Simulation summary

AlGa3N4 [P3m1] (-2.25% uniaxial strain along [11-20], other dimensions held) was studied in DFT-r2SCAN, where its mean electron effective mass equals 0.23 electron masses.

Within PBE+D3(BJ), CsH₂O₄Sb [P2₁] (remark: doubtful) is found to have a hole mass (harmonic mean over directions) of 8.207 m_e.

eskolaite (Cr₂O₃) was studied in DFT-r2SCAN, where its largest spin moment on one atom equals 2.795 μB. In the lab, Cr2O3 (R-3c) shows an ordered moment of 2.48 μB (for Cr, spherical neutron polarimetry).

Within DFT-r2SCAN, RuCoNi2 [Cc] (+2.4% uniaxial strain along [100]) is found to have a density of states within about 0.2 eV of the Fermi level of 1.063 states/eV per atom, a spin polarisation near the Fermi level of -41.32 % and a largest spin moment on one atom of 1.989 μB.

Within DFT-PBEsol, Pb3ZrTi2O9 [Pmm2] (+1% biaxial strain in the (001) plane) is found to have a volume of 13.4 Å³ per atom.

hexagonal close-packed Ir was studied in DFT-PBE, where its bulk modulus equals 347 GPa. Experiment gives Ir (Fm-3m) a bulk modulus of 364 GPa.

rock-salt SnTe [Fm-3m] was studied in DFT-PBEsol, where its volume equals 30.9 Å³ per atom. In the lab, it shows a volume of 31.55 Å³/atom (diffraction).

AgSbSeTe [P3m1] ((0001) in-plane biaxial strain of +1%) was studied in MACE-MPA-0 (machine-learned potential), where its lowest optical phonon at the zone centre (negative if imaginary) equals 42.17 cm⁻¹.

AsNa₂PRe₂ [P4mm] ((001) in-plane biaxial strain of +1.5%) was studied in DFT-PBE, where its volume equals 19.2 Å³ per atom.

WMoSi4 [Cmmm] was studied in DFT (LDA), where its lowest optical phonon at the zone centre (negative if imaginary) equals 178.9 cm⁻¹.

Within LAK, B2 NiAl [Pm-3m] is found to have a bulk modulus of 179 GPa. In experiments on NiAl (Pm-3m), the bulk modulus is 166 GPa.

AlMo [Cmmm] was studied in DFT-r2SCAN, where its volume equals 15.6 Å³ per atom.